Compound, Space group, System, Theory, Remark, Result, experiment
orthorhombic Co2Ta2GeSi, "Pmc2_1, #26", -, r²SCAN+rVV10, -, density of states within about 0.4 eV of the Fermi energy 0.420 states/eV per atom, -
Ga5N2P2As, Imm2, -, rSCAN, -, theoretical Eg (direct) 0.831 eV, -
monoclinic Si2H2Cl4, "P2_1/c, #14", 4 GPa, SevenNet-0+D3(BJ) (machine-learned potential), -, lowest zone-centre optic mode frequency (negative when imaginary) 41.91 cm-1, -
hexagonal Ag3Ni2Y3, "P-62m, #189", -, PBEsol+DMFT, -, largest local d moment surviving at long times in the paramagnet 0.039 Bohr magnetons; largest unscreened (instantaneous) d-shell local moment 0.982 Bohr magnetons; mass enhancement m*/m 1.055, -
cubic AlLaF6, "Fm-3m, #225", -2% [110] uniaxial strain, AM05, doubtful, reciprocal of the direction-averaged inverse hole effective mass 5.491 mₑ, -
orthorhombic Co6Mn5Si, "Immm, #71", (001) in-plane biaxial strain of +3%, r²SCAN, -, magnetic moment per atom 1.8 μB per atom, -
trigonal TiNa2N2, "P-3m1, #164", same cell size and shape as Cu2TiN2, r²SCAN, -, Voigt-Reuss-Hill Poisson ratio ν_VRH 0.284; isotropic aggregate VP 6.697 km/s; aggregate shear-wave velocity VS 3.677 km/s; Debye temperature from elastic constants 564.3 K, -
rhombohedral La2SiBr2, "R-3m, #166", -, optB88-vdW, -, bulk modulus K 27 GPa, -
trigonal Sn4WC5, "P3m1, #156", -, rMS-RPBEl, -, density of states within about 0.2 eV of the Fermi energy 0.253 states/eV per atom, -
rhombohedral OsCaF6, "R-3m, #166", -, DFT-LDA, doubtful: it includes the strain energy of another functional's geometry, formation enthalpy -2.6 eV atom⁻¹, -
tetragonal InPt3, "I4/mmm, #139", +1.6% [110] uniaxial strain, DFT-LDA, -, theoretical energy gap 0.0 eV, "unstrained InPt3 (Cu3Au type, Pm-3m): band gap = 0 eV (a metal, no gap)"
CoO2, R-3m, -, DFT-LDA, -, density of states within about 0.2 eV of the Fermi energy 0.873 states/eV per atom; average band velocity magnitude at EF 1.495 10⁵ m/s; spin polarisation of the electronic states near the Fermi level -46.92 %; maximum local spin moment 0.580 Bohr magnetons, -
montroydite (mercuric oxide), -, -0.8% [010] uniaxial strain, DD-r²SCANH, -, E_onset (α = 10 μm⁻¹) 3.656 eV; R(589 nm) 17.15 %; optical constant n at 589 nm 2.414; extinction coefficient κ (λ = 589 nm) 0.000; optical constant n at 193 nm 2.246; extinction coefficient κ (λ = 193 nm) 1.320, unstrained HgO (Pnma): refractive index = 2.5 (293 K)
trigonal HfTa2Ge3C6, "P3m1, #156", -, SCAN, doubtful: it includes the strain energy of another functional's geometry, formation enthalpy 0.2 eV atom⁻¹, -
orthorhombic Al6Rh2IrCo2Ru, "Fmm2, #42", -, HSE, -, density of states within about 0.4 eV of the Fermi energy 0.128 states/eV per atom, -
monoclinic C2H6N4Se2, "P2_1/c, #14", 3 GPa, HSE06+D3, without LO-TO splitting, highest Γ-point phonon frequency 3444 cm-1, -
trigonal Sn6GeSi5, "P3m1, #156", -, HSE, -, theoretical energy gap 0.0 eV, -
tetragonal carbon ditelluride, "P4_2/mnm, #136", -, SevenNet-0+D3(BJ) (machine-learned potential), -, formation enthalpy 1.4 eV atom⁻¹, -
Ta, Im-3m, -, optB88-vdW, doubtful: it includes the strain energy of another functional's geometry, energy difference ΔE with respect to the Cccm phase -97.34 meV/atom, -
Heusler ZrCo2Sn, Fm-3m, -, GGA-PBEsol, -, density of states within about 0.2 eV of the Fermi energy 0.332 states/eV per atom; average band velocity magnitude at EF 3.425 10⁵ m/s; maximum local spin moment 1.084 Bohr magnetons, -
Ti2Au3, Cmcm, -, GGA-PBEsol, -, density of states within about 0.2 eV of the Fermi energy 0.651 states/eV per atom; spin polarisation of the electronic states near the Fermi level 28.20 %; maximum local spin moment 0.565 Bohr magnetons, -
RhMnSe4, C2/m, -, DFT-LDA, -, density of states within about 0.2 eV of the Fermi energy 0.501 states/eV per atom; spin polarisation of the electronic states near the Fermi level 2.93 %; maximum local spin moment 2.811 Bohr magnetons, -
tetragonal Hf2Ge, "I4/mcm, #140", (110) in-plane biaxial strain of -1.6%, HSE, -, theoretical energy gap 0.0 eV, "unstrained Hf2Ge (I4/mcm): band gap = 0 eV (metallic, no gap)"
triclinic V3SrBa2O9, "P1, #1", -, PBE+U, -, magnetic moment per atom 0.2 μB per atom, -